Computed values

crystal; space group; system; theory; result; experiment
B1 CSi; -; -; DFT-PBEsol; "N(E) within ~0.2 eV of EF 0.140 states/eV per atom; total energy with respect to the P63mc structure (form 1) 657.3 meV per atom"; -
BLuO3; Pnma; at 3 GPa; MACE-MPA-0 (machine-learned potential); mean atomic volume 10.1 Å³ per atom; BLuO3 (R-3c) at ambient pressure: volume 11.31 Å³/atom (diffraction)